First-principles data

| Crystal | Space group | System | Theory | Volume [Å³/atom] | experimental value |
|---|---|---|---|---|---|
| Föppl-structure LiO | - | - | PET-MAD-S 1.6 (machine-learned potential) | 7.9 | volume = 8.37 Å³/atom (diffraction) |
| zinc-blende InP | F-43m | +1% biaxial strain in the (001) plane | Vashishta (force field) | 25.5 | unstrained InP (F-43m): volume = 25.41 Å³/atom (diffraction) |
| Rb3Au3Sb2 | R-3m | - | PET-OMAD-S (machine-learned potential) | 31.9 | volume = 32.49 Å³/atom (diffraction) |
| rhombohedral ordered Sn0.125Si0.875 | R3 | - | RPBE | 20.4 | - |